Computed values

* Y<sub>2</sub>ScAlO<sub>6</sub> (#148): MACE-MPA-0 (machine-learned potential) G<sub>Hill</sub> 75.01 GPa, Young's modulus (Voigt–Reuss–Hill average) 191.6 GPa, elastic stiffness constant C<sub>11</sub> 312.9 GPa, elastic stiffness constant C<sub>12</sub> 131.9 GPa, elastic stiffness constant C<sub>13</sub> 49.55 GPa, elastic stiffness constant C<sub>33</sub> 235.5 GPa
* NaLiBa<sub>2</sub>Pd<sub>2</sub>H<sub>6</sub> (#164): MACE-MPA-0 (machine-learned potential) G<sub>Hill</sub> 10.23 GPa, Young's modulus (Voigt–Reuss–Hill average) 28.32 GPa, Γ-point frequency of the computational cell's topmost phonon branch 1469 cm-1, excess enthalpy over a mechanical mixture of P63/mmc NaBaPdH<sub>3</sub> and P63/mmc LiBaPdH<sub>3</sub> 0.340 meV/atom, Poisson's ratio (Voigt–Reuss–Hill average) 0.384
* zinc silicon nitride (#160): MACE-MPA-0 (machine-learned potential) G<sub>Hill</sub> 86.75 GPa, Young's modulus (Voigt–Reuss–Hill average) 221.0 GPa, elastic stiffness constant C<sub>11</sub> 294.4 GPa, elastic stiffness constant C<sub>12</sub> 105.5 GPa, elastic stiffness constant C<sub>13</sub> 75.36 GPa, elastic stiffness constant C<sub>33</sub> 367.9 GPa
* NaLiN<sub>2</sub>O<sub>6</sub> (#148): GGA-PBE G<sub>Hill</sub> 17.42 GPa, Young's modulus (Voigt–Reuss–Hill average) 44.25 GPa, Γ-point frequency of the computational cell's topmost phonon branch 1365 cm-1, excess enthalpy over a mechanical mixture of R-3c NaNO<sub>3</sub> and R-3c LiNO<sub>3</sub> 0.933 meV/atom, Poisson's ratio (Voigt–Reuss–Hill average) 0.270, longitudinal acoustic velocity (polycrystalline average) 4.977 km s⁻¹
* HgZn<sub>3</sub>S<sub>2</sub>Se<sub>2</sub> (#38): GGA-PBEsol G<sub>Hill</sub> 24.90 GPa, Young's modulus (Voigt–Reuss–Hill average) 66.42 GPa
* Ni<sub>2</sub>ZnGa (#123): SevenNet-0 (machine-learned potential) (remark: doubtful: it relaxed to a cell whose proportions differ from the given one's by over 8%) G<sub>Hill</sub> 28.32 GPa, Young's modulus (Voigt–Reuss–Hill average) 79.81 GPa, elastic stiffness constant C<sub>11</sub> 176.1 GPa, elastic stiffness constant C<sub>12</sub> 120.8 GPa, elastic stiffness constant C<sub>13</sub> 142.4 GPa, elastic stiffness constant C<sub>33</sub> 156.0 GPa
* Cs<sub>2</sub>H<sub>6</sub>SnO<sub>6</sub> (#148): GGA-PBE G<sub>Hill</sub> 4.75 GPa, Young's modulus (Voigt–Reuss–Hill average) 13.19 GPa, elastic stiffness constant C<sub>11</sub> 29.39 GPa, elastic stiffness constant C<sub>12</sub> 14.02 GPa, elastic stiffness constant C<sub>13</sub> 17.70 GPa, elastic stiffness constant C<sub>33</sub> 20.58 GPa
* HfNbCrN<sub>3</sub> (#156): MACE-MPA-0 (machine-learned potential) G<sub>Hill</sub> 109.9 GPa, Young's modulus (Voigt–Reuss–Hill average) 289.9 GPa, elastic stiffness constant C<sub>11</sub> 427.1 GPa, elastic stiffness constant C<sub>12</sub> 209.1 GPa, elastic stiffness constant C<sub>13</sub> 193.1 GPa, elastic stiffness constant C<sub>33</sub> 362.9 GPa
* Mg<sub>4</sub>Cd<sub>2</sub>P<sub>2</sub>I<sub>5</sub>Cl (#139): PET-OMat-S (machine-learned potential) G<sub>Hill</sub> 22.59 GPa, Young's modulus (Voigt–Reuss–Hill average) 57.50 GPa, Γ-point frequency of the computational cell's topmost phonon branch 246.0 cm-1
* In<sub>3</sub>PbAl<sub>8</sub> (#164): MACE-MPA-0 (machine-learned potential) (remark: doubtful: it relaxed to a cell whose proportions differ from the given one's by over 8%) G<sub>Hill</sub> 9.91 GPa, Young's modulus (Voigt–Reuss–Hill average) 27.91 GPa, elastic stiffness constant C<sub>11</sub> 59.52 GPa, elastic stiffness constant C<sub>12</sub> 40.53 GPa, elastic stiffness constant C<sub>13</sub> 47.70 GPa, elastic stiffness constant C<sub>33</sub> 70.69 GPa
* Pt3Pd2 (C2/m): PET-OMAD-S (machine-learned potential) G<sub>Hill</sub> 50.94 GPa, Young's modulus (Voigt–Reuss–Hill average) 142.8 GPa
* Al<sub>6</sub>GaBAs<sub>8</sub> (#156): GFN1-xTB (tight binding) G<sub>Hill</sub> 28.01 GPa, Young's modulus (Voigt–Reuss–Hill average) 74.52 GPa, elastic stiffness constant C<sub>11</sub> 111.7 GPa, elastic stiffness constant C<sub>12</sub> 62.03 GPa, elastic stiffness constant C<sub>13</sub> 39.98 GPa, elastic stiffness constant C<sub>33</sub> 151.4 GPa
* Cu2O (Pn-3m): r²SCAN G<sub>Hill</sub> 7.35 GPa, Young's modulus (Voigt–Reuss–Hill average) 21.62 GPa, elastic stiffness constant C<sub>11</sub> 139.0 GPa, elastic stiffness constant C<sub>12</sub> 121.3 GPa, elastic stiffness constant C<sub>44</sub> 6.49 GPa, Poisson's ratio (Voigt–Reuss–Hill average) 0.472 [experimental value: shear modulus 10.35 GPa (cuprite), Young's modulus 30.1 GPa, C11 126.1 GPa (cuprite, 293 K), C12 105 GPa, C44 10.9 GPa (4 K, ultrasonic pulse echo), Poisson's ratio 0.453 (Cu2O type, 293 K, Hill average from single-crystal elastic constants, ultrasonic pulse)]
* BiSb<sub>3</sub>Se<sub>2</sub>Te<sub>4</sub> (#6): SevenNet-0 (machine-learned potential) G<sub>Hill</sub> 5.55 GPa, Young's modulus (Voigt–Reuss–Hill average) 15.32 GPa
* In<sub>4</sub>GaAs<sub>2</sub>Sb<sub>3</sub> (#8): SevenNet-0+D3(BJ) (machine-learned potential) G<sub>Hill</sub> 13.53 GPa, Young's modulus (Voigt–Reuss–Hill average) 36.91 GPa, Poisson's ratio (Voigt–Reuss–Hill average) 0.364, empirically estimated Vickers hardness 2.043 GPa, longitudinal acoustic velocity (polycrystalline average) 3.360 km s⁻¹, aggregate shear-wave velocity V<sub>S</sub> 1.553 km s⁻¹
* Li<sub>2</sub>AgSb (#63): PET-OMat-S (machine-learned potential) G<sub>Hill</sub> 16.33 GPa, Young's modulus (Voigt–Reuss–Hill average) 41.50 GPa
* ordered InAs<sub>0.25</sub>P<sub>0.75</sub> (#215): GGA-PBE G<sub>Hill</sub> 29.59 GPa, Young's modulus (Voigt–Reuss–Hill average) 75.63 GPa, elastic stiffness constant C<sub>11</sub> 83.02 GPa, elastic stiffness constant C<sub>12</sub> 43.70 GPa, elastic stiffness constant C<sub>44</sub> 38.91 GPa, Poisson's ratio (Voigt–Reuss–Hill average) 0.278
* TaNb5N6 (P-6): MACE-MPA-0 (machine-learned potential) G<sub>Hill</sub> 99.97 GPa, Young's modulus (Voigt–Reuss–Hill average) 272.3 GPa, Γ-point frequency of the computational cell's topmost phonon branch 581.7 cm-1, excess enthalpy over a mechanical mixture of P-62m TaN and P-62m NbN -6.050 meV/atom
* CaMgTe<sub>4</sub> (#14): SevenNet-0 (machine-learned potential) G<sub>Hill</sub> 6.03 GPa, Young's modulus (Voigt–Reuss–Hill average) 17.07 GPa, Γ-point frequency of the computational cell's topmost phonon branch 215.1 cm-1, excess enthalpy over a mechanical mixture of Pa-3 MgTe<sub>2</sub> and Pa-3 CaTe<sub>2</sub> -0.717 meV/atom, Poisson's ratio (Voigt–Reuss–Hill average) 0.416, longitudinal acoustic velocity (polycrystalline average) 2.949 km s⁻¹
* MgAl3Si8 (R-3m): PET-OMat-S (machine-learned potential) G<sub>Hill</sub> 29.13 GPa, Young's modulus (Voigt–Reuss–Hill average) 76.47 GPa, elastic stiffness constant C<sub>11</sub> 122.0 GPa, elastic stiffness constant C<sub>12</sub> 51.82 GPa, elastic stiffness constant C<sub>13</sub> 42.32 GPa, elastic stiffness constant C<sub>33</sub> 99.97 GPa
* FeCoSi<sub>4</sub> (#166): MACE-MPA-0 (machine-learned potential) G<sub>Hill</sub> 40.88 GPa, Young's modulus (Voigt–Reuss–Hill average) 113.2 GPa, elastic stiffness constant C<sub>11</sub> 242.4 GPa, elastic stiffness constant C<sub>12</sub> 129.9 GPa, elastic stiffness constant C<sub>13</sub> 113.2 GPa, elastic stiffness constant C<sub>33</sub> 268.6 GPa
* Mo<sub>4</sub>S<sub>3</sub>Se<sub>2</sub>Te<sub>3</sub> (#156): PBE+D3(BJ) (remark: doubtful) G<sub>Hill</sub> 36.32 GPa, Young's modulus (Voigt–Reuss–Hill average) 89.88 GPa, elastic stiffness constant C<sub>11</sub> 160.1 GPa, elastic stiffness constant C<sub>12</sub> 65.12 GPa, elastic stiffness constant C<sub>13</sub> 14.05 GPa, elastic stiffness constant C<sub>33</sub> 70.37 GPa
* Ga<sub>2</sub>Al<sub>2</sub>PN<sub>3</sub> (#121): PET-OMat-S (machine-learned potential) G<sub>Hill</sub> 82.34 GPa, Young's modulus (Voigt–Reuss–Hill average) 205.9 GPa, Γ-point frequency of the computational cell's topmost phonon branch 630.8 cm-1, excess enthalpy over a mechanical mixture of P-4m2 GaAlP<sub>2</sub> and P-4m2 GaAlN<sub>2</sub> 205.6 meV/atom
* LaSnPb2 (P4/mmm): GGA-PBE G<sub>Hill</sub> 22.48 GPa, Young's modulus (Voigt–Reuss–Hill average) 58.58 GPa, Γ-point frequency of the computational cell's topmost phonon branch 119.3 cm-1, excess enthalpy over a mechanical mixture of Pm-3m LaPb<sub>3</sub> and Pm-3m LaSn<sub>3</sub> 5.826 meV/atom, Poisson's ratio (Voigt–Reuss–Hill average) 0.303, longitudinal acoustic velocity (polycrystalline average) 2.919 km s⁻¹